crystal & space group & method & result & observed \\
\hline
Cu2YGaSe4 & I-42m, no. 121 & N12 & elastic stiffness constant C33 61.51 GPa; elastic stiffness constant C44 15.37 GPa; Poisson's ratio from the Hill-averaged bulk and shear moduli 0.402; polycrystalline P-wave velocity 3.779 km s⁻¹; shear sound speed (polycrystalline) 1.528 km s⁻¹; Debye temperature (elastic) 179.3 K & - \\
TiAgAl3 & P3m1 & DFT-PBEsol & elastic stiffness constant C33 181.2 GPa; elastic stiffness constant C44 32.17 GPa; direction-averaged Drude plasma frequency 4.256 eV; basal-plane Drude plasma energy ħω_p 3.664 eV; Drude plasma energy ħω_p along the c axis 5.243 eV; product of resistivity and electron mean free path, averaged over directions 12.28 10⁻¹⁶ Ω m² & - \\
MgSnTeO6 & P312, no. 149 & DFT-PBEsol & elastic stiffness constant C33 138.2 GPa; elastic stiffness constant C44 46.55 GPa; Poisson's ratio from the Hill-averaged bulk and shear moduli 0.284; polycrystalline P-wave velocity 5.853 km s⁻¹; shear sound speed (polycrystalline) 3.217 km s⁻¹; Debye temperature (elastic) 468.5 K & - \\
La2Sc2Ge2N & I4/mmm, no. 139 & DFT-HSE06 & elastic stiffness constant C33 159.8 GPa; elastic stiffness constant C44 44.91 GPa; Poisson's ratio from the Hill-averaged bulk and shear moduli 0.222; polycrystalline P-wave velocity 5.389 km s⁻¹; shear sound speed (polycrystalline) 3.221 km s⁻¹; Debye temperature (elastic) 378.4 K & - \\
BaCaAu2 & P4/mmm, no. 123 & DFT-PBEsol & elastic stiffness constant C33 79.34 GPa; elastic stiffness constant C44 17.95 GPa; direction-averaged Drude plasma frequency 4.806 eV; basal-plane Drude plasma energy ħω_p 4.787 eV; Drude plasma energy ħω_p along the c axis 4.845 eV; product of resistivity and electron mean free path, averaged over directions 13.84 10⁻¹⁶ Ω m² & - \\
strontium monoxide & P63/mmc, no. 194 & DFT-r2SCAN & elastic stiffness constant C33 237.9 GPa; elastic stiffness constant C44 38.59 GPa; Poisson's ratio from the Hill-averaged bulk and shear moduli 0.270; polycrystalline P-wave velocity 5.551 km s⁻¹; shear sound speed (polycrystalline) 3.117 km s⁻¹; Debye temperature (elastic) 401.5 K & SrO (Fm-3m): Poisson's ratio 0.235 (isotropic average of measured elastic constants); SrO (rock salt, Fm-3m): longitudinal speed of sound 5.77 km/s (polycrystal), transverse speed of sound 3.43 km/s (polycrystal), Debye temperature 438.1 K (298 K, from elastic constants, Hill average of single-crystal elastic constants, ultrasonic pulse) \\
MoAlB4 & P6/mmm, no. 191 & DFT-PBEsol & elastic stiffness constant C33 435.3 GPa; elastic stiffness constant C44 78.37 GPa; direction-averaged Drude plasma frequency 5.834 eV; basal-plane Drude plasma energy ħω_p 5.727 eV; Drude plasma energy ħω_p along the c axis 6.042 eV; product of resistivity and electron mean free path, averaged over directions 8.542 10⁻¹⁶ Ω m² & - \\
CsRb2Cl3 & P-3m1, no. 164 & DFT-PBEsol & elastic stiffness constant C33 22.37 GPa; elastic stiffness constant C44 12.29 GPa; Poisson's ratio from the Hill-averaged bulk and shear moduli 0.290; polycrystalline P-wave velocity 2.926 km s⁻¹; shear sound speed (polycrystalline) 1.590 km s⁻¹; Debye temperature (elastic) 158.6 K & - \\
Mo3WN8 & P-6m2 & DFT-PBEsol & elastic stiffness constant C33 1007 GPa; elastic stiffness constant C44 223.2 GPa; maximum zone-centre phonon frequency ω_max of the modelled cell 1097 cm⁻¹; enthalpy of mixing ΔH_mix from the P-6m2 end members MoN2 and WN2 -1.034 meV atom⁻¹; Poisson's ratio from the Hill-averaged bulk and shear moduli 0.241; polycrystalline P-wave velocity 8.735 km s⁻¹ & - \\
Hf4GaSi & I422 & DFT-PBEsol & elastic stiffness constant C33 260.7 GPa; elastic stiffness constant C44 106.5 GPa; direction-averaged Drude plasma frequency 3.803 eV; basal-plane Drude plasma energy ħω_p 3.223 eV; Drude plasma energy ħω_p along the c axis 4.754 eV; product of resistivity and electron mean free path, averaged over directions 14.16 10⁻¹⁶ Ω m² & - \\
NbMo3 & P4/mmm & DFT-PBEsol & elastic stiffness constant C33 455.1 GPa; elastic stiffness constant C44 93.38 GPa; Poisson's ratio from the Hill-averaged bulk and shear moduli 0.308; polycrystalline P-wave velocity 6.380 km s⁻¹; shear sound speed (polycrystalline) 3.359 km s⁻¹; Debye temperature (elastic) 445.4 K & - \\
LaZnSi & P63/mmc, no. 194 & HSE12s & elastic stiffness constant C33 121.2 GPa; elastic stiffness constant C44 62.74 GPa; Poisson's ratio from the Hill-averaged bulk and shear moduli 0.189; polycrystalline P-wave velocity 5.344 km s⁻¹; shear sound speed (polycrystalline) 3.311 km s⁻¹; Debye temperature (elastic) 383.8 K & - \\
Ag5AuCu2 & I4/mmm, no. 139 & DFT-PBEsol & elastic stiffness constant C33 170.1 GPa; elastic stiffness constant C44 62.61 GPa; Poisson's ratio from the Hill-averaged bulk and shear moduli 0.355; polycrystalline P-wave velocity 4.074 km s⁻¹; shear sound speed (polycrystalline) 1.930 km s⁻¹; Debye temperature (elastic) 259.6 K & - \\
Ti3AuAl2 & P4/mmm & optPBE-vdW & elastic stiffness constant C33 173.6 GPa; elastic stiffness constant C44 96.30 GPa; direction-averaged Drude plasma frequency 4.135 eV; basal-plane Drude plasma energy ħω_p 4.553 eV; Drude plasma energy ħω_p along the c axis 3.136 eV; product of resistivity and electron mean free path, averaged over directions 10.09 10⁻¹⁶ Ω m² & - \\
Zr4Si2CN & P-3m1, no. 164 & DFT-r2SCAN & elastic stiffness constant C33 296.6 GPa; elastic stiffness constant C44 127.0 GPa; Poisson's ratio from the Hill-averaged bulk and shear moduli 0.254; polycrystalline P-wave velocity 7.105 km s⁻¹; shear sound speed (polycrystalline) 4.083 km s⁻¹; Debye temperature (elastic) 537.6 K & - \\
AgCu2I4 & P-42m, no. 111 & GFN1-xTB (tight binding) & elastic stiffness constant C33 25.54 GPa; elastic stiffness constant C44 10.02 GPa; Poisson's ratio from the Hill-averaged bulk and shear moduli 0.321; polycrystalline P-wave velocity 2.488 km s⁻¹; shear sound speed (polycrystalline) 1.276 km s⁻¹; Debye temperature (elastic) 132.5 K & - \\